Calculated properties

| crystal | symmetry | system | theory | remark | result | experimental value |
|---|---|---|---|---|---|---|
| Sr2AgGaO4 | P4/mmm | - | PBEsol | - | harmonic mean of the directional hole effective masses 1.261 m_0 | - |
| CoNi2Al | R-3m | on the lattice of CoCu2Al | r²SCAN+rVV10 | - | magnetic moment 0.72 μB per atom | - |
| PtNi7 | C2/m | - | EAM (force field) | - | atomic volume 11.1 Å³ per atom | - |
| Ta2RuCu | P4mm | - | PET-OMat-S (machine-learned potential) | - | Hill-averaged shear modulus GH 73.75 GPa; Young's modulus (Voigt–Reuss–Hill average) 197.6 GPa; elastic stiffness constant C11 259.8 GPa; elastic stiffness constant C12 193.6 GPa; elastic stiffness constant C13 168.0 GPa; elastic stiffness constant C33 273.0 GPa | - |
| ordered In0.5Ga0.5P | P3m1 | - | GFN1-xTB (tight binding) | - | atomic volume 24.1 Å³ per atom | - |
| CdSbS2Br | C2/m | +1.5% uniaxial strain along [100] | PET-MAD-S 1.6 (machine-learned potential) | - | atomic volume 25.5 Å³ per atom | unstrained CdSbS2Br (C2/m): volume 24.56 Å³/atom (293 K, diffraction) |
| CuBiF4 | R-3m | at 5 GPa | PBE | doubtful | conduction-band effective mass 1.02 m_0 | - |
| gamma-GaSe | R3m | - | vdW-DF-cx | - | calculated smallest valence-to-conduction band gap at the same k-point 0.790 eV | band gap 2.0 eV |
| ordered Zr0.25Ti0.75Si0.5Ge0.5 | Pm | - | SevenNet-l3i5 (machine-learned potential) | - | atomic volume 16.4 Å³ per atom | - |
| SnO2 | - | isolated sheet, -1% uniaxial strain in its plane, at right angles to a shortest lattice vector | PET-OMat-S (machine-learned potential) | - | E(ε) − E(0) 1.108 meV per atom; uniaxial stress (tension positive) -1.182 N/m | - |
| RbAuTe2 | P63/mmc | - | MACE-MPA-0 (machine-learned potential) | - | lowest zone-centre optic mode frequency (negative when imaginary) 20.77 1/cm | - |
| Pd6GeSi2 | P-6 | - | PET-OMAD-S (machine-learned potential) | - | atomic volume 14.2 Å³ per atom | - |
| ZrSSe | - | isolated sheet, +0.5% biaxial strain in its plane | PBEsol | - | conduction-band effective mass 0.41 m_0 | - |
| ordered AlTe0.25Se0.25S0.5 | P3m1 | - | LDA | - | atomic volume 23.7 Å³ per atom | - |
| InCuO | Aem2 | -1.5% uniaxial strain along [100], other dimensions held | PBEsol | - | near-Fermi-level density of states (DOS, window half-width ≈ 0.4 eV) 0.185 states/eV per atom; E(ε) − E(0) 1.919 meV per atom | - |
| In2AlSb2As | P3m1 | - | PET-OMat-S (machine-learned potential) | - | B0 44 GPa | - |
| CaPd2As2 | I4/mmm | +3% biaxial strain in the (001) plane | PBE | - | near-Fermi-level density of states (DOS, window half-width ≈ 0.2 eV) 0.371 states/eV per atom; E(ε) − E(0) 8.961 meV per atom; mean in-plane stress σ∥ (positive = tensile) 2.459 GPa | - |
| ordered Cd0.5Hg0.5Te | P3m1 | +0.5% uniaxial strain along [11-20] | PBEsol | - | E(ε) − E(0) 0.088 meV per atom; σ_uniaxial (tensile > 0) 0.171 GPa | - |
| Li3Mn2FeO6 | C2/m | - | PBE+U | - | formation energy per atom -2.08 eV per atom | - |
| 3R-MoS2 | - | - | optB88-vdW | doubtful | conduction-band effective mass 0.71 m_0 | MoS2 (P63/mmc): electron mass 0.85 m_e (approximate, electron-doped surface layer, density of order 1e13 cm-2, ARPES) |
| Pb2Al | I4/mmm | - | PBE | - | near-Fermi-level density of states (DOS, window half-width ≈ 0.2 eV) 0.628 states/eV per atom | - |
| HfTa3N4 | R-3m | - | PBEsol | - | mass density 15.11 g/cm^3; mean distance to the closest neighbouring atom 2.195 angstrom; a 3.114 angstrom; c-axis length 30.53 angstrom; mean Ta-site bond distance (CN = 6) 2.195 angstrom | - |
| HgBe4Te5 | I-4m2 | - | PBEsol | - | formation energy per atom -0.29 eV per atom | - |
| ordered Ge0.75Sn0.25 | Fm-3m | - | PBEsol | - | formation energy per atom 0.23 eV per atom | - |
| WReTe4 | P-6m2 | at 4 GPa | r2SCAN | - | near-Fermi-level density of states (DOS, window half-width ≈ 0.2 eV) 0.587 states/eV per atom | - |
| rock-salt CrN | - | - | PBEsol | not the ground state | atomic volume 8.3 Å³ per atom | volume 8.92 Å³/atom (diffraction) |
| Ba2SnTiO6 | Amm2 | - | PBEsol | - | conduction-band effective mass 0.41 m_0 | - |
| Bi2Te3 | - | sheet | PBEsol+D3 | - | electron affinity 4.37 eV | - |
| Ca3CrMnO6 | R-3c | - | PBE+U | - | formation energy per atom -2.78 eV per atom | - |
| BiTaTe4 | Pmn2_1 | -1.6% biaxial strain in the (001) plane | PBE+D3(BJ) | - | E(ε) − E(0) 3.857 meV per atom; mean in-plane stress σ∥ (positive = tensile) -1.324 GPa | - |
| Cd7SeTe6 | R-3m | - | LDA | - | calculated energy band gap 0.00 eV | - |
| rutile GeO2 | P4_2/mnm | -2% uniaxial strain along [100] | PBEsol+D3(BJ) | - | atomic volume 9.3 Å³ per atom | unstrained GeO2 (P42/mnm): volume 9.26 Å³/atom (diffraction) |